We ran PET-OMat-S (machine-learned potential) on TaNb2W3C3 (space group P3m1) and found that its atomic volume is 13.4 Å³ per atom.

We ran PET-OMAD-S (machine-learned potential) on monoclinic ordered SrLuCuSe1.5S1.5 (space group Cm, No. 8) and found that its atomic volume is 21.7 Å³ per atom.

When rhombohedral FePb3SeTe3 (space group R3m, No. 160) is calculated with r2SCAN+rVV10 (remark: not the ground state), the atomic volume is 29.5 Å³ per atom.

When hexagonal Hf2GaN (space group P63/mmc, No. 194) is calculated with r2SCAN+SOC, the atomic volume is 15.3 Å³ per atom.

We ran r2SCAN meta-GGA on tetragonal W2B (ditungsten boride) (space group I4/mcm, No. 140) (ε_[100] = +3%, uniaxial) and found that its atomic volume is 12.4 Å³ per atom. When unstrained W2B (I4/mcm) is measured, the volume is 12.26 Å³/atom (diffraction).

When YZn2Ga2 (space group I4/mmm) (at 3 GPa) is calculated with SevenNet-l3i5 (machine-learned potential), the atomic volume is 18.0 Å³ per atom.

We ran BEEF-vdW on orthorhombic Ba2CaZn (space group Cmm2, No. 35) and found that its atomic volume is 43.2 Å³ per atom.

We ran r2SCAN+SOC on hexagonal YCuSn (space group P63mc, No. 186) and found that its atomic volume is 21.5 Å³ per atom.

When AuCuZnAl (space group F-43m) is calculated with r2SCAN+rVV10, the atomic volume is 14.1 Å³ per atom.

We ran BEEF-vdW on cubic ordered In0.75Ga0.25Sb (space group P-43m, No. 215) and found that its atomic volume is 35.7 Å³ per atom.

We ran r2SCAN meta-GGA on trigonal MgCdSnS3 (space group P3m1, No. 156) ((11-20) in-plane biaxial strain of -0.5%) and found that its atomic volume is 20.8 Å³ per atom.

We ran WC on rhombohedral LiIrSe2 (space group R-3m, No. 166) ((11-20) in-plane biaxial strain of +3%) and found that its atomic volume is 19.1 Å³ per atom.

We ran DFT (PBEsol) on orthorhombic Ag2SiS3 (space group Cmc21, No. 36) and found that its atomic volume is 20.5 Å³ per atom.

We ran DFT (PBEsol) on Zn3SeS2 (space group Cc) and found that its atomic volume is 20.2 Å³ per atom.

We ran MACE-MPA-0+D3(BJ) (machine-learned potential) on hexagonal lanthanum(III) oxide (space group P-3m1, No. 164) and found that its atomic volume is 16.1 Å³ per atom. In the lab, La2O3 (Ia-3) shows a volume of 18.62 Å³/atom (diffraction).

When rhombohedral Rb2ScInBr6 (space group R-3, No. 148) is calculated with r2SCAN meta-GGA, the atomic volume is 36.7 Å³ per atom.

We ran PET-MAD-S 1.6 (machine-learned potential) on YLuV2Se8 (space group I-4) (+0.75% biaxial strain in the (001) plane) and found that its atomic volume is 24.8 Å³ per atom.

We ran DFT-LDA on monoclinic ordered CdS0.75Te0.25 (space group Pm, No. 6) and found that its atomic volume is 25.8 Å³ per atom.

We ran PET-OMat-S (machine-learned potential) on cubic ordered Mg0.75Zn0.25O (space group P-43m, No. 215) and found that its atomic volume is 12.3 Å³ per atom.

When orthorhombic CoPt3O6 (space group Cmmm, No. 65) (at 8 GPa) is calculated with DFT (PBEsol) (remark: not the ground state), the atomic volume is 10.6 Å³ per atom.

We ran HSE12s on orthorhombic V3Cr2W7 (space group Immm, No. 71) ((100) in-plane biaxial strain of +2.4%) and found that its atomic volume is 14.6 Å³ per atom.

When rhombohedral ordered Sb0.5As0.5Bi3 (space group R3m, No. 160) is calculated with PET-OMAD-S (machine-learned potential), the atomic volume is 32.5 Å³ per atom.

We ran DFT (PBEsol) on cubic ZrNi4Au (space group F-43m, No. 216) and found that its atomic volume is 12.8 Å³ per atom.

When tetragonal RuSn2 (space group I4/mcm, No. 140) ((110) in-plane biaxial strain of +2%) is calculated with BEEF-vdW, the atomic volume is 20.8 Å³ per atom. Experimentally, unstrained RuSn2 (I4/mcm) has a volume of 19.37 Å³/atom (diffraction).

When monoclinic Cu3Sn4 (space group C2/m, No. 12) is calculated with HSE12, the atomic volume is 19.9 Å³ per atom.

We ran PET-OMat-S (machine-learned potential) on tetragonal BePbCd2S4 (space group I-42m, No. 121) and found that its atomic volume is 24.2 Å³ per atom.

When rhombohedral CdCN2 (cadmium cyanamide) (space group R-3m, No. 166) is calculated with r2SCAN meta-GGA, the atomic volume is 13.3 Å³ per atom. When it is measured, the volume is 13.10 Å³/atom (diffraction).

When 4H-SiC (space group P63mc) (+0.5% biaxial strain in the (10-10) plane) is calculated with PET-MAD-S 1.6 (machine-learned potential), the atomic volume is 10.4 Å³ per atom. Measurements on unstrained SiC (27-layer polytype, R3m) find a volume of 10.34 Å³/atom (diffraction).

We ran r2SCAN meta-GGA on YAl3O6 (space group R3) and found that its atomic volume is 9.6 Å³ per atom.

When HgZn4Te5 (space group P3m1) is calculated with SOGGA, the atomic volume is 28.8 Å³ per atom.

We ran DFT (PBEsol) on trigonal Al6N5P (space group P31m, No. 157) ((0001) in-plane biaxial strain of +2.4%) and found that its atomic volume is 12.1 Å³ per atom.

When trigonal CsLaTe2O8 (space group P-3m1, No. 164) is calculated with DFT (PBEsol), the atomic volume is 23.0 Å³ per atom.